Computed values

At the PBEsol level, Rb<sub>3</sub>AuSn<sub>4</sub> (space group Pmmn) shows an atomic volume of 38 Å³ per atom.

At the LDA level, the (110) surface plane of cubic Rb2NaRhF6 (space group Fm-3m) (12.0 Å thick film) shows a calculated minimum direct energy gap of 1.268 eV.

At the PBEsol+DMFT level, C-site B in dititanium carbide (Ti<sub>2</sub>C) (space group Fd-3m) (25% B) shows a largest persistent d-electron local moment in the paramagnet of 0.079 Bohr magnetons and an instantaneous d-shell moment (maximum over sites) of 1.570 Bohr magnetons.

At the r2SCAN level, a neutral B vacancy (next to 2 N) in B3NPAs (space group Cm) (24-atom cell) shows a density of electronic states g(E) within roughly 0.4 eV on either side of the Fermi level of 0.173 states/eV per atom.

At the HSE06 level, Rb<sub>2</sub>OsO<sub>2</sub>F<sub>4</sub> (space group C2/m) shows a formation energy per atom of -2.0 eV per atom.

At the HISS level, the ordered Ge<sub>0.8</sub>Si<sub>0.2</sub>(1 0 1) surface (space group I4<sub>1</sub>/amd) (11.8 Å film, hydrogen-capped) shows a calculated minimum direct energy gap of 1.808 eV. In the lab, Ge0.8Si0.2 (hexagonal (lonsdaleite, 2H) random alloy, P63/mmc) shows a band gap of 0.57 eV (nanostructure, 4 K, photoluminescence).

According to HSE06+D3(BJ), a two-dimensional structure of Sc<sub>4</sub>C<sub>2</sub>F<sub>3</sub> (space group P-3m1) (1 layer) has a density of electronic states g(E) within roughly 0.2 eV on either side of the Fermi level of 0.262 states/eV per atom.

At the PET-OMat-S+D3(BJ) (machine-learned potential) level, the (100) surface of CaCu2GeS4 (space group I-42m) (14.5 Å film) shows a surface energy of 0.8 J m-2.

At the PBEsol level, the Cs<sub>2</sub>RbScF<sub>6</sub>(1 1 0) surface (space group Fm-3m) (6.6 Å film) shows an ionization potential of 6.9 eV.

According to HSE06, a neutral Cu vacancy in MgAuCu2 (space group P4/mmm) (32-atom cell) has a density of electronic states g(E) within roughly 0.4 eV on either side of the Fermi level of 0.248 states/eV per atom.

At the PBEsol level, NbNi<sub>35</sub> (space group P-6m2) shows a cell length a of 7.381 angstrom and a c-axis lattice parameter of 8.073 angstrom.

At the r2SCAN level, NiPS (space group P21/c) shows a formation energy per atom of -0.4 eV per atom.

According to r2SCAN, the (100) surface of inverse trirutile Cr2WO6 (space group P42/mnm) (6.8 Å film) (remark: not the ground state) has a highest spin moment of any atom of 2.536 Bohr magnetons.

At the PBEsol level, the ScRhAs(10-10) surface (space group P-62m) (22.7 Å film) shows a surface energy of 1.8 J m-2.

According to HSE06, MgAg2GeTe4 (space group I-42m) has a formation energy per atom of -0.4 eV per atom.

According to r2SCAN+rVV10, Cr substituting for Zn in ilmenite-type ZnGeO3 (space group R-3) (1 in 8) (remark: doubtful: the k-mesh, or the interpolation on it, may be too coarse) has a total magnetic moment per cell of 3.925 Bohr magnetons.

According to HSE06, Ag-site Au in Pd<sub>3</sub>AgZn (space group C2/m) (1 in 6) (remark: doubtful: the cells may differ in a second way, such as a distortion that only some of them made, so their differences needn't come from the stated change) has a density of electronic states g(E) within roughly 0.4 eV on either side of the Fermi level of 0.232 states/eV per atom.

According to TM, MgTi<sub>2</sub>C (space group P6<sub>3</sub>/mmc) has a density of electronic states g(E) within roughly 0.4 eV on either side of the Fermi level of 0.747 states/eV per atom.

At the r2SCAN level, the NaCoNi<sub>2</sub>O<sub>6</sub>(0 1 0) surface (space group C2/m) (12.5 Å film) shows a ⟨d<sub>NN</sub>⟩ of 1.894 angstrom, a height difference between the highest and lowest nuclei in the film of 10.90 angstrom and a shortest nearest-neighbor distance of 1.783 angstrom.

At the r2SCAN+D3(BJ)+SOC level, the (110) surface of IrRhZnSi (space group F-43m) (8.4 Å film) shows an electron work function of 5.1 eV.

According to MACE-MPA-0 (machine-learned potential), C<sub>8</sub>N<sub>4</sub>H<sub>24</sub>BrCl (space group P2<sub>1</sub>) has a formation energy per atom of -0.4 eV per atom.

According to r2SCAN+D3(BJ), Ta5CdSe12 (space group P31m) (far pair) has a density of electronic states g(E) within roughly 0.4 eV on either side of the Fermi level of 0.465 states/eV per atom.

According to LDA, a neutral Hg vacancy in CdHgZn2S4 (space group I-4) (32-atom cell) (remark: doubtful: the moment doesn't fit the electron count, so bands are partly filled on this k-mesh) has a calculated max. energy gap near E<sub>F</sub> of 0.925 eV and a calculated energy gap between occupied and unoccupied states of 0.000 eV.

According to r2SCAN+D3(BJ), a sheet of MgSn4ZnO6 (space group Cm) (1 layer) has an electron effective mass of 0.89 m_e.

At the HISS level, Si<sub>7</sub>Ge<sub>2</sub>Sn<sub>5</sub> (space group P1) shows a calculated max. energy gap near E<sub>F</sub> of 0.582 eV and a calculated energy gap between occupied and unoccupied states of 0.582 eV.

At the HSE06 level, Tl-site Zn (3-fold site) in LaTl<sub>2</sub>P<sub>2</sub>S<sub>7</sub> (space group C2/m) (12.5% Zn) shows a calculated max. energy gap near E<sub>F</sub> of 2.663 eV and a calculated energy gap between occupied and unoccupied states of 0.000 eV.

At the PBEsol level, neutral antisite Mn on the Pd sublattice (10-fold site) in MnPd<sub>5</sub>Bi (space group P4/mmm) (28-atom cell) shows a density of electronic states g(E) within roughly 0.4 eV on either side of the Fermi level of 0.445 states/eV per atom, a spin polarization near E<sub>F</sub> of 10.37 %, a total magnetic moment per cell of 22.47 Bohr magnetons and a highest spin moment of any atom of 3.990 Bohr magnetons.

At the HSE06 level, Au-site In (5-fold site) in La<sub>2</sub>Au<sub>3</sub>AgSi<sub>4</sub> (space group P-4m2) (1 in 12) shows a density of electronic states g(E) within roughly 0.4 eV on either side of the Fermi level of 0.246 states/eV per atom.

At the r2SCAN+SOC level, Au-site Cu (next to 6 Al and 4 Au) in Au<sub>3</sub>Al<sub>2</sub> (space group Pnma) (1 in 24) shows a density of electronic states g(E) within roughly 0.4 eV on either side of the Fermi level of 0.224 states/eV per atom.

At the r2SCAN level, Lu<sub>3</sub>ScH<sub>4</sub>O<sub>4</sub>Se<sub>4</sub> (space group Cm) shows a formation energy per atom of -2.1 eV per atom.

According to r2SCAN+D3(BJ)-ATM, N-site P in Zr<sub>4</sub>BN<sub>2</sub> (space group P2<sub>1</sub>/m) (1 in 8) has a density of electronic states g(E) within roughly 0.4 eV on either side of the Fermi level of 0.402 states/eV per atom.

At the optB88-vdW level, the (010) surface of TaO2 (space group P21/c) (7.2 Å film) shows an ionization potential of 4.6 eV.